* LN-type zinc metatitanate, +3.6% axial strain in the [0001] direction: WC calculated band gap 3.0 eV; vs observed: unstrained ZnTiO3 (R-3): band gap 3.06 eV
* A-type Y2O3 (P-3m1): PET-OMat-S (machine-learned potential) elastic constant C44 73.17 GPa, Poisson's ratio (Hill average) 0.369, longitudinal speed of sound in a polycrystal 5.987 km/s, transverse speed of sound in a polycrystal 2.727 km/s, elastic Debye temperature 382.0 K; vs observed: Y2O3 (Ia-3): Poisson's ratio 0.298 (293 K), longitudinal speed of sound 6.931 km/s (polycrystal, 99.7% dense, ultrasonic), transverse speed of sound 3.67 km/s (polycrystal, 99.99% dense, ultrasonic pulse-echo); Y2O3 (bixbyite, Ia-3): Debye temperature 460 K
* B2S2O9 (No. 5), (001)-plane biaxial strain: +1%: HSE06+D3 calculated smallest direct gap 9.451 eV, hole mass (harmonic mean over directions) 2.616 m_e, energy relative to the unstrained cell 0.882 meV/atom, mean in-plane stress, positive in tension 1.702 GPa
* Hf3SSeTe4 (No. 156), (0001)-plane biaxial strain: -0.8%: rev-vdW-DF2 calculated band gap 0.0 eV
* AgCuIn (No. 139): DFT (r2SCAN) calculated band gap 0.0 eV
* BaMg2P2O8 (No. 147): HSE06+BSE binding energy of the lowest direct exciton 1.179 eV, refractive index at 589 nm with excitons 1.627
* CuFe5Se8 (No. 216): DFT (r2SCAN) (remark: doubtful: the cell isn't fully relaxed) volume 19 Å³ per atom
* CrVO4-type aluminum phosphate: hybrid DFT (HSE06) calculated smallest direct gap 7.418 eV
* VPd6Au2 (No. 12), +4.5% shear deformation between [001] and [010]: DFT (r2SCAN) magnetic moment 0.2 μB per atom
* Al6N2P3As (No. 156), P = 4 GPa: DFT (r2SCAN) volume 17 Å³ per atom
* germanium tetrafluoride (No. 15): DFT (r2SCAN) electron effective mass 0.70 electron masses
* NiGaSe2 (No. 38): SOGGA density of states within about 0.4 eV of the Fermi level 0.572 states/eV per atom
* Ca2Rh3Pt (No. 166): DFT-PBEsol (remark: without LO-TO splitting) highest zone-center phonon 263 cm⁻¹
* C6H14N4O6 (P21/c), +3% biaxial strain in the (100) plane: DFT (LDA) (remark: doubtful) hole mass (harmonic mean over directions) 5.865 m_e
* Zr4Pd5In (No. 123): DFT (r2SCAN) volume 19 Å³ per atom
* SeO2Cl2 (No. 43), P = 2 GPa: BLYP+D3(BJ) (remark: doubtful: it relaxed to a cell whose proportions differ from the given one's by over 8%) calculated smallest direct gap 0.996 eV
* Sc6SnTe4S (C2/m), on the lattice of Sc6GeTe4S: hybrid DFT (HSE06) calculated band gap 0.0 eV
* magnesium orthosilicate (No. 164), -2.25% [1-100] uniaxial strain, lateral dimensions fixed: HSE06+BSE binding energy of the lowest direct exciton 0.774 eV, reflectance at 589 nm 7.143 %, refractive index at 589 nm 1.730; vs observed: unstrained Mg2SiO4 (forsterite): refractive index 1.65 (approximate mean index)
* Pt3Pd4Ge4 (No. 156): PET-OMat-S (machine-learned potential) (remark: without LO-TO splitting) highest zone-center phonon 230 cm⁻¹
* PtCoNi4 (No. 47): MACE-MPA-0 (machine-learned potential) formation energy 0.0 eV per atom
* Mn5B2Ga (I4/mcm), on the lattice of Mn5B2Si: DFT-PBEsol density of states within about 0.4 eV of the Fermi level 0.856 states/eV per atom, spin polarisation near the Fermi level 14.74 %, largest spin moment on one atom 1.279 μB
* Hf2InN (No. 194): mBEEF volume 16 Å³ per atom
* Be2Sn2P3Sb (No. 5), using the Be2Sn2P3As cell parameters: QSGW calculated band gap 0.9 eV
* Pd2Pt6In (No. 44), (100)-plane biaxial strain: +2.25%: DFT (r2SCAN) lattice constant a 3.804 Å, lattice constant b 8.622 Å, lattice constant c 8.633 Å, density 17.57 g/cm³, mean distance to the nearest neighbour 2.772 Å, shortest distance from In to its first shell of neighbours 2.774 Å
* CrB-type LaGa: HISS volume 28 Å³ per atom
* NiMn2TiO6 (No. 146): DFT-PBEsol elastic constant C44 56.63 GPa, largest spin moment on one atom 3.649 μB, Poisson's ratio (Hill average) 0.349, longitudinal speed of sound in a polycrystal 7.369 km/s, transverse speed of sound in a polycrystal 3.549 km/s, elastic Debye temperature 555.7 K
* CeCoNiBi2 (No. 129): DFT (r2SCAN) (remark: doubtful) volume 21 Å³ per atom
* HfSnSSe3 (No. 8): rev-vdW-DF2 density of states within about 0.2 eV of the Fermi level 0.251 states/eV per atom
* Na2TiF6 (P-31m): DFT-PBEsol lowest optical phonon at the zone centre (negative if imaginary) 50.46 cm⁻¹, mean electronic relative permittivity 2.243, long-wavelength refractive index (mean over directions) 1.498, birefringence (extraordinary less ordinary index) 0.014; vs observed: Na2TiF6 (hexagonal, P321): refractive index 1.412 (at 589 nm, along c)
* GeSi3C3Sn (No. 156), -1% axial strain in the [0001] direction: DFT (r2SCAN) lattice constant a 3.386 Å, lattice constant c 22.54 Å, density 4.625 g/cm³, mean distance to the nearest neighbour 1.986 Å, shortest distance from Sn to its first shell of neighbours 2.113 Å, longest distance from Sn to its first shell of neighbours 2.203 Å
* CrBiS2 (No. 12): SevenNet-l3i5 (machine-learned potential) bulk modulus 69 GPa
* ZrSiTe, sheet, +3% uniaxial strain along a shortest lattice vector: DFT (r2SCAN) (remark: doubtful) energy relative to the unstrained cell 11.00 meV/atom